Calculated properties

## B$_3$CrMo in C2/m, #12, 2 + 2 superlattice
PBEsol results
density of electronic states g(E) within roughly 0.4 eV on either side of the Fermi level: 0.532 states/eV per atom
spin polarisation in the vicinity of the Fermi level: 6.98 %
maximum local spin moment: 0.991 Bohr magnetons

## molybdenum dioxide in R3m, #160
rev-vdW-DF2 results
formation enthalpy: -2.1 eV atom⁻¹
expt.: MoO2 (monoclinic, P21/c): formation enthalpy = -586 kJ/mol, or -2.02 eV/atom (298 K)

## B$_3$Cr$_2$ in Cmcm, #63
SevenNet-l3i5 (machine-learned potential) results
volume: 8 Å^3/atom
expt.: volume = 8.10 Å³/atom (diffraction)

## La$_2$N$_4$VW in Pmma, #51, 2 + 2 superlattice
HISS results
density of electronic states g(E) within roughly 0.4 eV on either side of the Fermi level: 0.266 states/eV per atom